Crystal & Space group & System & Method & Remark & Result & experimental value \\
\hline
Co$_2$Pt$_2$NiAl$_5$ & Amm2 & +2.4% axial strain along [010] at fixed cross-section & GGA-PBEsol & - & mean distance to the nearest neighbour 2.484 Å; shortest distance from Pt to its first shell of neighbours 2.586 Å; longest distance from Pt to its first shell of neighbours 3.056 Å & - \\
K$_2$CaCl$_4$ & I4/mmm & - & MS-B86bl & - & volume 34.9 Å³/atom & - \\
PbSnMgTe3 & Imm2 & - & r²SCAN & doubtful: the gap is so narrow that the bands may be inverted & hole mass (harmonic mean over directions) 0.137 m_e & - \\
TaCo$_6$Ti$_5$ & Cmmm & - & GGA-PBEsol & - & volume 12.9 Å³/atom & - \\
La$_8$Sb$_3$As$_2$S$_3$ & C2/m & -0.5% uniaxial strain parallel to [001] & HSE & - & calculated band gap 0.00 eV & - \\
UFeS3 & Cmcm & +2.4% uniaxial strain along [001], other dimensions held & OFR2 & - & net moment 0.40 μB/atom & - \\
PdPtSi2 & P4mm & +1% uniaxial strain along [100], other dimensions held & HSE & - & density of states within about 0.2 eV of the Fermi level 0.132 states/eV per atom; energy relative to the unstrained cell 0.851 meV/atom; uniaxial stress, positive in tension 1.972 GPa & - \\
Al$_8$PAs$_5$Sb$_2$ & R3m & biaxial ε$_∥$ = +1%, (11-20) plane & GGA-PBEsol & doubtful: the gap is so narrow that the bands may be inverted & mean electron mass 0.34 m_e & - \\
ZrCrIr6 & P4/mmm & on the lattice of VCrIr6 & DFT-LDA & - & density of states within about 0.2 eV of the Fermi level 0.610 states/eV per atom; spin polarisation near the Fermi level 14.15 %; largest spin moment on one atom 0.452 μB; magnetocrystalline anisotropy (positive for an easy axis) -0.038 meV/atom; magnetocrystalline anisotropy per volume (positive for an easy axis) -0.459 MJ/m³; orbital moment of the most magnetic element 0.002 μB & - \\
C$_6$Cl$_2$N$_2$S$_4$ & P2$_1$/c & pressure: 2 GPa & r2SCAN+D3(BJ)-ATM & - & volume 15.1 Å³/atom & C6Cl2N2S4 (P21/c) at ambient pressure: volume 16.90 Å³/atom (293 K, diffraction) \\
Rb$_2$GeClBr$_5$ & I4mm & biaxial ε$_∥$ = +0.8%, (001) plane & DSH & - & calculated band gap 3.63 eV & - \\
EuAgTeF & P4/nmm & - & HSE & - & energy of formation -2.07 eV/atom & - \\
V$_2$WO$_8$ & Cmm2 & biaxial ε$_∥$ = +0.5%, (001) plane & r²SCAN & - & longest distance from V to its first shell of neighbours 2.003 Å; strain normal to the (001) plane -0.543 % & - \\
HfZrTa$_6$Ge$_4$ & Amm2 & - & MS-B86bl & doubtful: it includes the strain energy of another functional's geometry & energy of formation -0.46 eV/atom & - \\
Mg4Sn2STe5 & P3m1 & - & MACE-MPA-0 (machine-learned potential) & - & lowest optical phonon at the zone centre (negative if imaginary) 28.63 cm⁻¹ & - \\
BaNiO₃ (barium nickelate) & No. 186 & (10-10)-plane biaxial strain: -1% & GGA-PBEsol & - & volume 12.8 Å³/atom & unstrained BaNiO3 (P63mc): volume 13.20 Å³/atom (diffraction) \\
Ge$_2$Sn$_2$STe$_3$ & P4mm & - & r²SCAN & - & volume 28.3 Å³/atom & - \\
YTi2Ir2 & I4/mmm & - & r2SCAN+rVV10 & - & energy of formation -0.88 eV/atom & - \\
CdP$_2$ & Pna2$_1$ & pressure: 1 GPa & HSE & - & calculated band gap 2.14 eV & CdP2 (P43212) at ambient pressure: band gap 2.06 eV (single crystal, 300 K) \\
Ag$_2$CuInS$_4$ & I-42m & biaxial ε$_∥$ = +0.8%, (001) plane & PBEsol+DMFT & - & largest lasting moment of a d shell in the paramagnet 0.028 μB; largest instantaneous moment of a d shell 0.453 μB; mass enhancement of the quasiparticles 1.006 & - \\
BaLuAgS$_3$ & Cmcm & biaxial ε$_∥$ = -0.5%, (001) plane & GGA-PBEsol & - & calculated smallest direct gap 1.730 eV & - \\
NaBrF$_2$ & R-3m & biaxial ε$_∥$ = -2.4%, (0001) plane & WC & - & energy relative to the unstrained cell 2.607 meV/atom; mean in-plane stress, positive in tension -0.973 GPa & - \\
Ag3PS4 & I-42m & -3% biaxial strain in the (001) plane, other dimensions held & GGA-PBEsol & - & calculated band gap 1.13 eV & unstrained Ag3PS4 (Pmn21): band gap 2.43 eV (powder, diffuse reflectance) \\
Ni$_6$InGaN & P4$_2$/mmc & - & r²SCAN & - & volume 11.3 Å³/atom & - \\
BiFe$_2$F$_9$ & P321 & - & HSE & not the ground state & largest spin moment on one atom 4.379 μB & - \\
Au$_2$SnS$_2$Se & Cmc2$_1$ & - & DFT-LDA & - & energy of formation -0.09 eV/atom & - \\
CrNi$_6$Pb & P4/mmm & - & AM05 & doubtful: it includes the strain energy of another functional's geometry & energy of formation 0.11 eV/atom & - \\
ZrGe2Si3N8 & Pm & - & SCAN & - & calculated band gap 2.85 eV & - \\
TiSiO$_4$ & I-4m2 & - & HSE & - & calculated band gap 3.61 eV & - \\
NbCu2 & Immm & - & LDA+SOC & doubtful: it includes the strain energy of another functional's geometry & energy of formation 0.14 eV/atom & - \\
La2In2Ge & Cmcm & on the lattice of La2Al2Ge & r²SCAN & - & density of states within about 0.2 eV of the Fermi level 0.596 states/eV per atom & - \\
SrMnAs & P4/nmm & pressure: 4.5 GPa & GGA-PBEsol & - & elastic constant C13 40.76 GPa; elastic constant C33 27.80 GPa; elastic constant C44 38.38 GPa; largest spin moment on one atom 1.876 μB; Poisson's ratio (Hill average) 0.232; longitudinal speed of sound in a polycrystal 3.804 km/s & - \\